{"formula": "MnCoGe2", "sg": "P63/mmc", "xc": "r²SCAN", "formation energy [eV per atom]": 0.04}
{"formula": "monoclinic barium copper oxide (BaCu4O5)", "sg": "C2/m", "xc": "r²SCAN", "formation energy [eV per atom]": -1.17}
{"formula": "tetragonal lanthanum chromium boride (La2Cr2B3)", "sg": "P-42m", "xc": "r²SCAN", "formation energy [eV per atom]": -0.19}
{"formula": "monoclinic magnesium silicide (MgSi3)", "sg": "P2_1/m", "case": "spin-restricted", "xc": "r²SCAN", "formation energy [eV per atom]": 0.01}
{"formula": "Zr4MnRuO", "sg": "F-43m", "xc": "r²SCAN", "formation energy [eV per atom]": -1.05}
{"formula": "triclinic hafnium tin molybdenum telluride (HfSnMoTe6)", "sg": "P1", "xc": "r2SCAN+rVV10", "formation energy [eV per atom]": -0.44}
{"formula": "orthorhombic lanthanum zinc phosphide (La4Zn5P)", "sg": "Immm", "xc": "r²SCAN", "formation energy [eV per atom]": -0.57}
{"formula": "CuZnMnGaO4", "sg": "I-4", "xc": "r2SCAN+U", "formation energy [eV per atom]": -1.65}
{"formula": "hexagonal silver copper aluminum oxide (AgCuAl2O4)", "sg": "P-6m2", "xc": "r²SCAN", "formation energy [eV per atom]": -2.23}
{"formula": "triclinic manganese iron fluoride (MnFeF6)", "sg": "P1", "xc": "r2SCAN+U", "formation energy [eV per atom]": -2.70}
{"formula": "orthorhombic ordered In0.5GaAl0.5O3", "sg": "Pmma", "xc": "r²SCAN", "formation energy [eV per atom]": -2.27}
{"formula": "tetragonal PrAsSe", "sg": "P4/nmm", "xc": "r²SCAN", "formation energy [eV per atom]": -1.66}
{"formula": "orthorhombic zinc cobalt fluoride (Zn2CoF6)", "sg": "Cmmm", "xc": "r2SCAN+U", "formation energy [eV per atom]": -2.52}
{"formula": "orthorhombic strontium calcium silicide (Sr4CaSi2)", "sg": "Pmc2_1", "xc": "r²SCAN", "formation energy [eV per atom]": -0.41}
{"formula": "tetragonal molybdenum phosphide (Mo5P3)", "sg": "I4/mcm", "xc": "r2SCAN+rVV10", "formation energy [eV per atom]": -0.38}
{"formula": "AgCu2Se2", "sg": "Pmma", "xc": "r2SCAN+rVV10", "formation energy [eV per atom]": -0.13}
{"formula": "Ca2Si", "sg": "P-62m", "measured": "Ca2Si (Pnma): formation enthalpy -168 kJ/mol (powder, 298 K, Knudsen effusion mass spectrometry and microbalance)", "xc": "r²SCAN", "formation energy [eV per atom]": -0.50}
{"formula": "tetragonal niobium nitride (Nb5N4)", "sg": "I4/mmm", "xc": "r²SCAN", "formation energy [eV per atom]": -1.10}
{"formula": "Be4SiN4", "sg": "Cm", "xc": "r²SCAN", "formation energy [eV per atom]": -1.26}
{"formula": "orthorhombic gold ruthenium oxide (Au2RuO5)", "sg": "Imma", "xc": "r²SCAN", "formation energy [eV per atom]": -0.50}
{"formula": "trigonal NaAgSiF6", "sg": "P321", "xc": "r²SCAN", "formation energy [eV per atom]": -2.88}
{"formula": "rhombohedral lanthanum aluminum vanadium oxide (LaAl7V6O18)", "sg": "R-3", "xc": "HSE06", "formation energy [eV per atom]": -2.84}
{"formula": "WAl2As4", "sg": "P21", "xc": "r2SCAN+rVV10", "formation energy [eV per atom]": -0.30}
{"formula": "monoclinic BaZnSb2O5", "sg": "P2_1/c", "xc": "r²SCAN", "formation energy [eV per atom]": -1.82}